{"compound": "monoclinic Sr2MgCdAs2Se", "space_group": "P2/m, monoclinic", "method": "r2SCAN", "volume [Å³/atom]": 27.0}
{"compound": "orthorhombic gold tantalum tungsten oxide (AuTaWO6)", "space_group": "C222_1, orthorhombic", "method": "r²SCAN+U", "bulk modulus [GPa]": 136}
{"compound": "cubic lead copper gold oxide (PbCu4Au3O12)", "space_group": "Im-3, cubic", "method": "r²SCAN+U", "density [g/cm³]": 9.80, "energy above competing phases [meV/atom]": 77, "states at Fermi level [per eV per atom]": 0.10}
{"compound": "monoclinic BaSi2O2N2", "space_group": "P2_1/c, monoclinic", "method": "r2SCAN", "volume [Å³/atom]": 13.7, "lab value": "BaSi2O2N2 (Pbcn): volume = 13.27 Å³/atom (diffraction)"}